Experiment gives Cs3Cu2I5 (Pnma) a = 10.147, b = 11.675, c = 14.386 Å (diffraction, on the paper's own axes). According to r2SCAN-L, Cs3Cu2I5 (space group Pnma) has a lattice parameter a of 10.259 angstrom, a lattice constant b of 11.717 angstrom and a c-axis length of 14.364 angstrom.

Measurements on Pb (Fm-3m) find a = 4.939 Å (fcc). According to HSE06, fcc Pb has a lattice parameter a of 4.979 angstrom.

Measurements on GaAsO4 (P3121) find a = 5 Å (low quartz type). At the revPBE+D3 level, quartz-type GaAsO₄ shows a lattice parameter a of 4.979 angstrom and a c-axis length of 11.545 angstrom.

In experiments on Ta (Im-3m), a = 3.32 Å (bcc). At the r²SCAN level, body-centered cubic Ta shows a lattice parameter a of 3.305 angstrom.

When Ba2MgWO6 (Fm-3m) is measured, a = 8.098 Å. At the r²SCAN level, double perovskite Ba2MgWO6 (space group Fm-3m) shows a lattice parameter a of 8.109 angstrom.

As measured, CaS (Fm-3m) has a = 5.69 Å (powder, X-ray diffraction). According to BLYP, B1 CaS has a lattice parameter a of 5.784 angstrom.

When YSi (Cmcm) is measured, a = 4.25 Å (on the paper's own axes). According to optB86b-vdW, CrB-type YSi (space group Cmcm) has a lattice parameter a of 4.260 angstrom, a lattice constant b of 10.512 angstrom and a c-axis length of 3.826 angstrom.

In the lab, FeGe2 (I4/mcm) shows a = 5.899 Å (CuAl2 type). According to vdW-DF3-opt2, FeGe2 (space group I4/mcm) has a lattice parameter a of 5.865 angstrom and a c-axis length of 4.916 angstrom.